| formula | symmetry | case | theory | remark | result | lab value |
|---|---|---|---|---|---|---|
| Hf₆CN₂ | P3̄1m, No. 162 | -1.5% equibiaxial strain in (101̄0) | r2SCAN | - | lattice constant c 5.133 Å; density 13.29 g/cm³; mean distance to the nearest neighbour 2.229 Å; shortest distance from C to its first shell of neighbours 2.235 Å; longest distance from C to its first shell of neighbours 2.269 Å; strain normal to the (10-10) plane 0.702 % | - |
| Pt6AlIn | P4/mmm | P4/mmm order with 33% unlike pairs | PET-MAD-S 1.6 (machine-learned potential) | - | energy relative to the Fm-3m order -18.72 meV/atom | - |
| Ag₆SbPS₆ | R3, No. 146 | - | PET-OMAD-S (machine-learned potential) | - | elastic constant C44 8.10 GPa; Poisson's ratio (Hill average) 0.416; longitudinal speed of sound in a polycrystal 2.591 km/s; transverse speed of sound in a polycrystal 0.982 km/s; elastic Debye temperature 120.8 K | - |
| GeP2O6F2 | P-3 | - | optPBE-vdW | - | electron effective mass 0.79 m_e | - |
| Y₄RuNi₃ | I4/mmm, No. 139 | - | HSE06 | - | formation energy -0.40 eV/atom | - |
| Sn₂TaSe₄Te₂ | P3m1, No. 156 | - | TM | - | density of states within about 0.2 eV of the Fermi level 0.515 states/eV per atom | - |
| SnZn₅S₃TeSe₂ | Cm, No. 8 | - | r2SCAN | - | mean distance from the Zn site to its 6 nearest neighbours 2.918 Å | - |
| C22H18N4O6S2 | P21/c | +1% uniaxial strain along [100] | r2SCAN+D3(BJ)-ATM | - | volume 9.9 Å³/atom | unstrained C22H18N4O6S2 (P21/c): volume = 9.99 Å³/atom (123 K, diffraction) |
| Sm₄SbSe₃ | I4/mmm, No. 139 | -3% equibiaxial strain in (001) | HSE06 | doubtful: the cells may be in different spin or electronic states, so their differences needn't come from the stated change | density of states within about 0.2 eV of the Fermi level 0.647 states/eV per atom; spin polarisation near the Fermi level 99.50 %; largest spin moment on one atom 5.761 μB | - |
| YCdAsO | P4/nmm, No. 129 | in the YZnAsO lattice | PBEsol | - | electron effective mass 0.95 m_e | - |
| D03 Fe₃Ge | - | ferromagnetic order | LDA | doubtful: it includes the strain energy of another functional's geometry | formation energy -0.13 eV/atom | - |
| cubic K2SnCl6 | Fm-3m | - | HSE06 | - | calculated band gap 3.78 eV | - |